DFT results

Q: What does DFT (PBEsol) give for Y2GaAlN4 (Cm)?
A: The volume is 14 Å³ per atom.

Q: What does MACE-MPA-0 (machine-learned potential) give for Pb2SSe (R-3m) (+1.5% uniaxial strain along [0001])?
A: The energy relative to the unstrained cell is 0.810 meV/atom and the uniaxial stress, positive in tension is 0.609 GPa.

Q: What does DFT (PBE) give for a nanosheet of cadmium difluoride (CdF₂)?
A: The formation energy is -2.1 eV per atom.

Task: estimate the DFT (PBEsol) result for niobium bismuth antimonide (Nb₆BiSb) (Pm3̄).
Answer: lowest optical phonon at the zone centre (negative if imaginary) 97.31 cm⁻¹

Task: estimate the DFT (PBEsol) result for ordered K₀.₅Li₀.₅HO (Pm).
Answer: density 1.776 g/cm³, mean distance to the nearest neighbour 1.391 Å, lattice constant a 4.184 Å, lattice constant b 3.542 Å, lattice constant c 5.292 Å and β of the conventional cell 107.4 °

As measured, unstrained GaP (F-43m) has a smallest direct gap of 2.77 eV (298 K, spectroscopic ellipsometry).
Q: What does GW (G₀W₀@PBE) give for gallium monophosphide (GaP) (-1.2% (001) biaxial strain)?
A: The computed smallest direct gap is 2.413 eV.

Measurements on CoBe (Pm-3m) find a volume of 8.85 Å³/atom (diffraction).
Task: estimate the DFT (r2SCAN) result for CsCl-type CoBe.
Answer: volume 9 Å³ per atom

In the lab, CsCdBr3 (P63/mmc) shows an optical gap of 4.1 eV (experimental value quoted from earlier work).
Task: estimate the GLLB-SC result for cesium cadmium tribromide (CsCdBr₃) (P6₃/mmc).
Answer: computed smallest direct gap 5.086 eV

Task: estimate the LDA (VWN) result for CoAl (R-3m) (+1% biaxial strain in the (0001) plane).
Answer: density of states within about 0.2 eV of the Fermi level 0.909 states/eV per atom, mean Fermi velocity 2.564 10⁵ m/s, spin polarisation near the Fermi level -39.74 % and largest spin moment on one atom 1.326 μB

Task: estimate the DFT (PBE) result for intermetallic LuTiNbAl (Pmm2).
Answer: volume 20 Å³ per atom

Q: What does DFT (PBE) give for ordered Hf₀.₅Zr₀.₅O₂ (P4̄m2) (-0.8% (110) biaxial strain)?
A: The computed smallest direct gap is 4.334 eV.

Q: What does DFT (PBEsol) give for magnesium cobalt palladium carbide (Mg₂Co₃Pd₃C₂) (P4̄m2)?
A: The density of states within about 0.2 eV of the Fermi level is 0.567 states/eV per atom.

Task: estimate the PW91 result for tantalum niobium carbide (TaNb₂C₃) (Immm) (-1.2% (100) biaxial strain).
Answer: density of states within about 0.2 eV of the Fermi level 0.333 states/eV per atom

Q: What does WC give for intermetallic CoCu (P4/nmm)?
A: The density of states within about 0.2 eV of the Fermi level is 0.887 states/eV per atom, the mean Fermi velocity is 3.365 10⁵ m/s, the spin polarisation near the Fermi level is -59.81 % and the largest spin moment on one atom is 1.511 μB.

Task: estimate the DFT (PBE) result for intermetallic RuIr (R3̄m).
Answer: density of states within about 0.2 eV of the Fermi level 0.895 states/eV per atom, mean Fermi velocity 7.061 10⁵ m/s, Drude plasma energy (mean over directions) 9.941 eV, Drude plasma energy (in the basal plane) 10.10 eV, Drude plasma energy (along c) 9.610 eV and resistivity times mean free path, ρλ (mean over directions) 3.991 10⁻¹⁶ Ω m²

Task: estimate the DFT (r2SCAN) result for gallium lutetium oxide (GaLuO₃) (R32).
Answer: mean electron effective mass 0.32 electron masses